DFT results

compound, symmetry, system, method, remark, result, experimental value
simple cubic Sb, -, at 6 GPa, PBE, doubtful, density of states within about 0.2 eV of the Fermi energy 0.447 states/eV per atom, -
tetragonal PbSiS4, "P-4m2, #115", -, r2SCAN+rVV10, without LO-TO splitting, highest Γ-point phonon frequency 570 1/cm, -
Pb2SnS2Se, Imm2, -1.5% biaxial strain in the (001) plane, MACE-MPA-0 (machine-learned potential), -, atomic volume 27.3 Å^3/atom, -
rhombohedral Bi5Sb3, "R3m, #160", -, r2SCAN+rVV10, -, enthalpy of formation 0.00 eV atom⁻¹, -
monoclinic Sc2O3, "C2/m, #12", -1.2% strain applied along the [001] axis, PBEsol, -, atomic volume 11.8 Å^3/atom, unstrained Sc2O3 (Ia-3): volume = 11.80 Å³/atom (diffraction)
LiAlTe2, R3m, -, AM05, -, atomic volume 29.9 Å^3/atom, -
rhombohedral ordered In0.5Sc0.5N, "R3m, #160", -, PBE, -, electron effective mass m* 0.19 m₀, -
hexagonal ZnSiN2, "P-6m2, #187", -, PBE+D3(BJ), without LO-TO splitting, highest Γ-point phonon frequency 720 1/cm, -
hexagonal MoReP2Cl2, "P-6m2, #187", at 2 GPa, LDA, -, density of states within about 0.2 eV of the Fermi energy 0.828 states/eV per atom, -
rhombohedral ordered Sr0.5Ca0.5F2, "R-3m, #166", biaxially strained by +3% in the (0001) plane, PBEsol, -, atomic volume 15.1 Å^3/atom, -
anatase (TiO2), -, biaxially strained by -1% in the (001) plane, Buckingham (force field), -, atomic volume 11.2 Å^3/atom, unstrained TiO2 (I41/amd): volume = 12.01 Å³/atom (diffraction)
rhombohedral CoNiO2, "R-3m, #166", "biaxially strained by -3.6% in the (0001) plane, cell otherwise fixed", PBE, -, calculated energy gap 0.00 eV, -
tetragonal ZrGeO4, "P-4m2, #115", -, PBEsol, -, mass density 5.976 g/cm3; ⟨dNN⟩ 1.951 Å; cell length a 3.434 Å; cell parameter along the c axis 5.369 Å; mean distance between the germanium site and the 4 closest atoms 1.919 Å, -
rhombohedral Li2FeNi3O8, "R-3m, #166", -, MACE-MPA-0 (machine-learned potential), -, atomic volume 9.8 Å^3/atom, -
Co3NiFe8, Pm-3m, -, PBEsol, -, magnetization M 2.24 Bohr magnetons per atom, -
trigonal VSn3S4Se4, "P-3m1, #164", "under uniaxial strain of -3% in the [1-100] direction, other dimensions fixed", PBE+D3(BJ), -, density of states within about 0.4 eV of the Fermi energy 0.242 states/eV per atom; spin polarisation near the Fermi level 60.62 %; highest spin magnetic moment among all atomic sites 1.224 μB; energy difference ΔE with respect to the unstrained lattice 7.763 meV atom⁻¹; axial stress under uniaxial loading (tensile positive) -3.729 GPa, -
monoclinic ordered Zr0.6Hf0.4O2, "C2/m, #12", -, LDA, doubtful, directionally averaged hole effective mass (harmonic mean) 0.711 m₀, -
tetragonal HfZrSi2O8, "I-4m2, #119", -, PBE, -, atomic volume 11.1 Å^3/atom, -
SrAl2ZrO6, R32, at 16 GPa, PBEsol, -, cell length a 5.160 Å; cell parameter along the c axis 12.38 Å; mass density 5.739 g/cm3; ⟨dNN⟩ 1.916 Å; min. Al–1NN distance 1.822 Å; distance from aluminum to the furthest atom in its first coordination sphere 1.898 Å, -
monoclinic NbWSi4, "C2/m, #12", biaxially strained by -3% in the (001) plane, PBEsol, -, density of states within about 0.2 eV of the Fermi energy 0.270 states/eV per atom; energy difference ΔE with respect to the unstrained lattice 36.08 meV atom⁻¹; ⟨σ∥⟩ (tension positive) -14.15 GPa, -
monoclinic HfSnTi2O8, "P2, #3", -, PBEsol, -, electron effective mass m* 1.24 m₀, -
orthorhombic AuCuSn2, "Imm2, #44", biaxially strained by +1.5% in the (100) plane, PBE, -, atomic volume 21.9 Å^3/atom, -
trigonal CaMg2As2, "P-3m1, #164", -, PBEsol, -, c13 27.34 GPa; c33 88.01 GPa; c44 42.13 GPa; Poisson's ratio νH in the Hill approximation 0.212; isotropic aggregate VP 5.490 km s⁻¹; transverse elastic wave velocity in the polycrystal 3.319 km s⁻¹, -
trigonal Cd2MgF6, "P-3m1, #164", -, WC, -, atomic volume 12.0 Å^3/atom, -